* tetragonal Bi2Ca5O2 [No. 123]: PBEsol enthalpy of formation -1.85 eV/atom
* (110) orthorhombic CdAg2SiS2Se2 surface [No. 42], t_film = 14.1 Å: HSE06 theoretical electronic band gap 1.49 eV
* monoclinic Ag2GeS3 [No. 8], C incorporated on the S sublattice (next to 2 Ag and 2 Ge), 1 in every 18 substituted: DD-RSH-CAM theoretical largest eigenvalue gap in the neighborhood of the Fermi level 1.161 eV; vs measured: Ag2GeS3 (Cmc21): optical gap 2.04 eV (extrapolated as for an indirect gap, at an unstated temperature, by diffuse reflectance, on a polycrystalline sample)
* monoclinic CrMo2HfN4 [No. 6], neutral Cr-on-Hf antisite defect (site 2 of 2), supercell of 32 atoms: r²SCAN electronic density of states near the Fermi level (within about 0.4 eV) 0.279 states/eV per atom, spin polarisation in the vicinity of the Fermi level -2.17 %, total spin moment per cell 0.638 Bohr magnetons, largest atomic spin magnetic moment 2.433 Bohr magnetons
* monoclinic Pb7SnPd7 [No. 6]: r²SCAN mean atomic volume 22.0 Å³ per atom
* cubic Zn2AuZr [No. 216], neutral H in an interstitial position, supercell of 32 atoms: HSE06 electronic density of states near the Fermi level (within about 0.4 eV) 0.299 states/eV per atom
* beta-Hf: HISS mean atomic volume 23.3 Å³ per atom; vs measured: Hf (P63/mmc): volume 22.38 Å³/atom (diffraction)
* monoclinic Nb2Sn2PtS10 [No. 8], two-dimensional structure, layer count 2: HISS electron affinity (EA) 5.71 eV